First-principles data

SrCa(CO3)2 [R-3] was studied in an estimate of Ce³⁺'s light (PBEsol ΔSCF and a learned potential's force constants) (remark: in a strongly distorted host), where its estimated Ce³⁺ Stokes shift equals 0.42 eV and its est. emission FWHM per band (Ce³⁺ doublet, 300 K) equals 259 meV.
Within an estimate of Ce³⁺'s light (r2SCAN+U ΔSCF and a learned potential's force constants), KBa₃Ga₅Se₁₀Cl₂ [P1] is found to have an estimated Ce³⁺ Stokes shift of 0.21 eV and an est. emission FWHM per band (Ce³⁺ doublet, 300 K) of 174 meV.
lanthanum yttriate (LaYO₃) [R3c] was studied in an estimate of Ce³⁺'s light (r2SCAN+U ΔSCF and a learned potential's force constants), where its estimated Ce³⁺ Stokes shift equals 1.03 eV and its est. emission FWHM per band (Ce³⁺ doublet, 300 K) equals 408 meV.
Rb₂CaH₂F₂ [I4/mmm] was studied in an estimate of Ce³⁺'s light (PBEsol ΔSCF and a learned potential's force constants), where its estimated Ce³⁺ Stokes shift equals 0.29 eV and its est. emission FWHM per band (Ce³⁺ doublet, 300 K) equals 263 meV.
Within an estimate of Ce³⁺'s light (r2SCAN+U ΔSCF and a learned potential's force constants), LiBaAl3N4 [I4/m] is found to have an estimated Ce³⁺ Stokes shift of 0.10 eV and an est. emission FWHM per band (Ce³⁺ doublet, 300 K) of 132 meV.
Ca₂Si₅N₈ [Pmn2₁] was studied in an estimate of Ce³⁺'s light (r2SCAN+U ΔSCF and a learned potential's force constants), where its estimated Ce³⁺ Stokes shift equals 0.37 eV and its est. emission FWHM per band (Ce³⁺ doublet, 300 K) equals 242 meV.
Within an estimate of Ce³⁺'s light (r2SCAN+U ΔSCF and a learned potential's force constants), rankinite (tricalcium disilicate) is found to have an estimated Ce³⁺ Stokes shift of 0.51 eV and an est. emission FWHM per band (Ce³⁺ doublet, 300 K) of 298 meV.
Li2SrSiO4 [Ama2] was studied in an estimate of Ce³⁺'s light (r2SCAN+U ΔSCF and a learned potential's force constants), where its estimated Ce³⁺ Stokes shift equals 0.26 eV and its est. emission FWHM per band (Ce³⁺ doublet, 300 K) equals 209 meV.
SrCaBN₂Cl [Pnma] was studied in an estimate of Ce³⁺'s light (PBEsol ΔSCF and a learned potential's force constants), where its estimated Ce³⁺ Stokes shift equals 0.41 eV and its est. emission FWHM per band (Ce³⁺ doublet, 300 K) equals 265 meV.
La5LuSi12N22 [P4nc] was studied in an estimate of Ce³⁺'s light (r2SCAN+U ΔSCF and a learned potential's force constants), where its estimated Ce³⁺ Stokes shift equals 0.36 eV and its est. emission FWHM per band (Ce³⁺ doublet, 300 K) equals 256 meV.
Within an estimate of Ce³⁺'s light (r2SCAN+U ΔSCF and a learned potential's force constants), Rb₂CaMgH₆ [P4/mmm] is found to have an estimated Ce³⁺ Stokes shift of 0.26 eV and an est. emission FWHM per band (Ce³⁺ doublet, 300 K) of 322 meV.
Ba₂LuH₃O₂ [Cccm] was studied in an estimate of Ce³⁺'s light (r2SCAN+U ΔSCF and a learned potential's force constants), where its estimated Ce³⁺ Stokes shift equals 0.33 eV and its est. emission FWHM per band (Ce³⁺ doublet, 300 K) equals 285 meV.
Within an estimate of Ce³⁺'s light (r2SCAN+U ΔSCF and a learned potential's force constants), Li₄BaCa₂Si₂N₆ [C2/m] is found to have an estimated Ce³⁺ Stokes shift of 0.30 eV and an est. emission FWHM per band (Ce³⁺ doublet, 300 K) of 230 meV.
Within an estimate of Ce³⁺'s light (r2SCAN+U ΔSCF and a learned potential's force constants), olivine-type calcium thiosilicate (site: Ca1) is found to have an estimated Ce³⁺ Stokes shift of 0.30 eV and an est. emission FWHM per band (Ce³⁺ doublet, 300 K) of 215 meV.
Within an estimate of Ce³⁺'s light (r2SCAN+U ΔSCF and a learned potential's force constants), Lu2SCl4 [C2/c] is found to have an estimated Ce³⁺ Stokes shift of 0.34 eV and an est. emission FWHM per band (Ce³⁺ doublet, 300 K) of 226 meV.
LiBaGaN₂ [P2₁/c] was studied in an estimate of Ce³⁺'s light (r2SCAN+U ΔSCF and a learned potential's force constants), where its estimated Ce³⁺ Stokes shift equals 0.49 eV and its est. emission FWHM per band (Ce³⁺ doublet, 300 K) equals 286 meV.
Within an estimate of Ce³⁺'s light (r2SCAN+U ΔSCF and a learned potential's force constants), yttrium aluminium monoclinic (Y₄Al₂O₉) is found to have an estimated Ce³⁺ Stokes shift of 0.19 eV and an est. emission FWHM per band (Ce³⁺ doublet, 300 K) of 184 meV.
Rb₂Y₃BO₄N₂ [R3̄m] was studied in an estimate of Ce³⁺'s light (PBEsol ΔSCF and a learned potential's force constants), where its estimated Ce³⁺ Stokes shift equals 0.25 eV and its est. emission FWHM per band (Ce³⁺ doublet, 300 K) equals 217 meV.
Within an estimate of Ce³⁺'s light (r2SCAN+U ΔSCF and a learned potential's force constants), BaCaSiO4 [Pnma] (remark: in a strongly distorted host) is found to have an estimated Ce³⁺ Stokes shift of 0.36 eV and an est. emission FWHM per band (Ce³⁺ doublet, 300 K) of 237 meV.